First-principles data

Formula, Symmetry, Case, Theory, Remark, Result, experimental value
Bi2WO6, Pca21, -, RPBE, -, V/N 16 Å³ per atom, volume 13.55 Å³/atom (diffraction)
orthorhombic AsCr, -, -, AM05, -, compression modulus 123 GPa, -
Hf3Si2 (hafnium silicide), #127, -, revPBE+D3, -, formation energy from the elements -0.9 eV per atom, -
CaTe2O5, P21/c, -, r²SCAN+rVV10, -, "cell parameter a 9.366 Å; b 5.649 Å; c 11.037 Å; ∠(a, c) 115.16 °", -
orthorhombic perovskite NdO3Sc, -, based on the r2SCAN crystal structure, "G0W0 and the Bethe-Salpeter equation, for the lowest exciton, which may be dark or indirect", 4f levels left out, computed optical energy gap 6.26 eV, "NdO3Sc (Pnma): band gap 5.52 eV (film, ellipsometry)"
TaV2 Laves phase, #227, -, PBE0, -, cell parameter a 7.076 Å, a = 7.16 Å (diffraction)
Na2CdGe2S6, Cc, on the r2SCAN structure, LC-ωPBE, -, computed energy band gap 8.5 eV, -
orthorhombic LaGaO3, Pnma, -, revTPSS, -, computed lowest direct bandgap 3.82 eV, band gap 4.4 eV (orthorhombic perovskite)
kieserite-type FeSO4·H2O, -, -, "r²SCAN+D4, Reuss's bound, as under hydrostatic pressure", -, compression modulus 51 GPa, bulk modulus 45.2 GPa (high-pressure XRD)
ZrSeS, P3m1, -, PBE, -, formation energy from the elements -1.5 eV per atom, -
spinel CdCr2O4, Fd-3m, -, r²SCAN+D4, the highest polar mode's, transverse optical phonon frequency at the Γ point 605 1/cm, -
dwornikite (NiSO4·H2O), -, -, rev-vdW-DF2, in its own antiferromagnetic order, magnetic moment per atom 0.0 μ_B/atom, -
γ-CsI3Pb, -, -, r2SCAN, -, cohesive energy per atom 2.64 eV per atom, -
AlB2-type B2Ta, -, -, vdW-DF-cx, -, formation energy from the elements -0.7 eV per atom, formation enthalpy -209.3 kJ/mol (hexagonal)
intermetallic Nb3Au, #223, -, HSE06, -, cell parameter a 5.207 Å, "a = 5.203 Å (A15, arc-melted, annealed 1 week at 1400 C)"
GGG (Ga5Gd3O12), -, -, BEEF-vdW, -, orientation-averaged shear modulus G 76.3 GPa; effective isotropic Young modulus Y 195 GPa; isotropic Poisson's ratio 0.277; C11 241 GPa; C12 98.2 GPa; C13 98.2 GPa, "shear modulus 88.3 GPa (garnet, 298 K, Hill average of single-crystal stiffnesses), Young's modulus 225 GPa (garnet, single crystal), Poisson's ratio 0.28 (garnet, single crystal, average from measured elastic constants, Brillouin scattering), C11 285.9 GPa (garnet, single crystal, 293 K, sample labelled [110]), C12 114.9 GPa (garnet, single crystal, 293 K)"
BaNaO9P3, #19, -, vdW-DF3-opt2, -, computed energy band gap 5.4 eV, -
Ruddlesden-Popper Ba3S7Zr2, #136, -, r2SCAN, -, V/N 27 Å³ per atom, "volume 26.32 Å³/atom (153 K, diffraction)"
PbSiO3, P2/c, -, HSEsol, -, formation energy from the elements -2.3 eV per atom, "formation enthalpy -1144.9 kJ/mol (alamosite, 298.15 K)"
CaMg2, P63/mmc, -, LDA, -, formation energy from the elements -0.1 eV per atom, "formation enthalpy -38.911 kJ/mol, or -0.13443 eV/atom (298 K)"
Ba2Cu4O8Y (Y124), -, -, BLYP, -, formation energy from the elements -1.8 eV per atom, -
tetragonal AuCsI3 perovskite, #139, -, r2SCAN, -, computed energy band gap 0.8 eV, "optical gap 1.31 eV (distorted perovskite, optical reflectivity)"
diamond-cubic Ge, -, -, r²SCAN+rVV10, -, orientation-averaged shear modulus G 55.5 GPa; effective isotropic Young modulus Y 133 GPa; isotropic Poisson's ratio 0.201; C11 129 GPa; C12 46.8 GPa; C13 46.8 GPa, "shear modulus 53.82 GPa (cubic, 298 K), Young's modulus 131.6 GPa (isotropic aggregate from single-crystal elastic constants), Poisson's ratio 0.278 (close to -s12/s11, cube-axis value), C11 128.9 GPa (single crystal, 300 K), C12 48.3 GPa (diamond, 300 K)"
W5B21 (tungsten boride), #176, -, revTPSS, -, cell parameter a 8.954 Å; c 6.311 Å, -